With GFN1-xTB (tight binding), we obtain for GeSi4C5 (P3m1) a mean atomic volume of 11 A^3/atom.
Calculations on neodymium sesquioxide (Nd<sub>2</sub>O<sub>3</sub>) (P-3m1, #164) with PBEsol yield a mean atomic volume of 14 A^3/atom. Experimentally, Nd2O3 (P321) has a volume of 15.35 Å³/atom (diffraction).
Calculations on TiS2 (P-3m1) with PBE+D3(BJ) yield a mean atomic volume of 18 A^3/atom. In experiments on it, the volume is 18.96 Å³/atom (diffraction).
With LDA, we obtain for Pd<sub>2</sub>CuIn (P-6m2, #187) (external pressure of 4 GPa) a mean atomic volume of 15 A^3/atom.
Calculations on Mg<sub>2</sub>CdO<sub>3</sub> (Immm, #71) with PBE yield a mean atomic volume of 11 A^3/atom.
With PET-OMat-S (machine-learned potential), we obtain for NiPdSi<sub>2</sub> (P2<sub>1</sub>, #4) (biaxially strained by +1.5% in the (100) plane) a mean atomic volume of 13 A^3/atom.
With LDA, we obtain for NaMgAs (P4/nmm, #129) a mean atomic volume of 22 A^3/atom. As measured, it has a volume of 23.26 Å³/atom (diffraction).
Calculations on SrMgO<sub>2</sub> (P4/mmm, #123) with r2SCAN yield a mean atomic volume of 14 A^3/atom.
Calculations on titanium orthosilicate (TiSiO<sub>4</sub>) (Cmmm, #65) with PBEsol yield a mean atomic volume of 9 A^3/atom.
Calculations on ordered CdS<sub>0.25</sub>Se<sub>0.25</sub>Te<sub>0.5</sub> (Pm, #6) (external pressure of 1 GPa) with MACE-MPA-0 (machine-learned potential) yield a mean atomic volume of 31 A^3/atom.
With PBEsol, we obtain for ordered Mg<sub>0.5</sub>Zn<sub>0.5</sub>SiAs<sub>2</sub> (I-4, #82) a mean atomic volume of 22 A^3/atom.
With AM05, we obtain for Ba3ZrTi2O9 (P4mm) (at 15 GPa) a mean atomic volume of 12 A^3/atom.
With PET-OMat-S (machine-learned potential), we obtain for Ta<sub>3</sub>Ge<sub>2</sub>Si<sub>4</sub> (C2, #5) (+2% [100] uniaxial strain) a mean atomic volume of 15 A^3/atom.
Calculations on BiTaSe<sub>4</sub> (Cmmm, #65) with PET-MAD-S 1.6 (machine-learned potential) yield a mean atomic volume of 28 A^3/atom.
Calculations on MgSiN2 (P3m1) (at 12 GPa) with PBEsol yield a mean atomic volume of 10 A^3/atom.
Calculations on HfNi<sub>2</sub>Sb (P6<sub>3</sub>/mmc, #194) with MACE-MPA-0 (machine-learned potential) yield a mean atomic volume of 16 A^3/atom.
Calculations on SnBi2Te4 (I-4m2) (-0.5% uniaxial strain along [001]) with rev-vdW-DF2 yield a mean atomic volume of 36 A^3/atom.
With PBEsol, we obtain for Au<sub>2</sub>PbP<sub>2</sub> (Cmcm, #63) a mean atomic volume of 21 A^3/atom. Measurements on it find a volume of 20.64 Å³/atom (diffraction).
With LDA, we obtain for Ga<sub>2</sub>AlAs<sub>3</sub> (I-4m2, #119) a mean atomic volume of 22 A^3/atom.
Calculations on VHf<sub>2</sub>NbC<sub>4</sub> (Pmmm, #47) (biaxially strained by -1% in the (001) plane) with r2SCAN yield a mean atomic volume of 11 A^3/atom.
Calculations on α-pentatantalum trisilicide (biaxially strained by -0.8% in the (001) plane) with PBEsol yield a mean atomic volume of 15 A^3/atom. When unstrained Ta5Si3 (I4/mcm) is measured, the volume is 15.44 Å³/atom (diffraction).
With RPBE, we obtain for WC-type niobium(III) nitride (P-6m2, #187) (biaxially strained by -3% in the (0001) plane) a mean atomic volume of 11 A^3/atom. Experimentally, unstrained NbN (P-6m2) has a volume of 10.44 Å³/atom (diffraction).
Calculations on Li2TaNbO6 (C2/c) with PBE yield a mean atomic volume of 13 A^3/atom.
With PW91, we obtain for NaCl-type silver monoiodide a mean atomic volume of 29 A^3/atom. Measurements on AgI (P6mm) find a volume of 34.45 Å³/atom (diffraction).
With PBEsol, we obtain for Co2MoVP4 (P-6m2) (+3% uniaxial strain along [0001]) a mean atomic volume of 13 A^3/atom.
Calculations on rutile manganous fluoride (P4<sub>2</sub>/mnm, #136) with PBE+U yield a mean atomic volume of 14 A^3/atom. Experiment gives it a volume of 13.11 Å³/atom (diffraction).
Calculations on ordered Sn<sub>0.5</sub>Ge<sub>0.5</sub>Sb<sub>2</sub>Te<sub>4</sub> (R-3m, #166) (-0.8% [11-20] uniaxial strain) with rVV10 yield a mean atomic volume of 33 A^3/atom.
Calculations on KCu3MnS4 (P-43m) with PBEsol yield a mean atomic volume of 20 A^3/atom.
With PBE+D3(BJ), we obtain for ReSSe (P-6m2) a mean atomic volume of 18 A^3/atom.
With PBE, we obtain for Sr<sub>2</sub>Cu<sub>3</sub>InO<sub>7</sub> (Pmmm, #47) (external pressure of 8 GPa) a mean atomic volume of 12 A^3/atom.
With PBEsol, we obtain for ordered Ge<sub>0.75</sub>Sn<sub>0.25</sub> (P3m1, #156) a mean atomic volume of 26 A^3/atom.
Calculations on chromium monoarsenide (CrAs) (P6<sub>3</sub>/mmc, #194) with MACE-MPA-0 (machine-learned potential) yield a mean atomic volume of 16 A^3/atom. Measurements on CrAs (Pnma) find a volume of 15.57 Å³/atom (diffraction).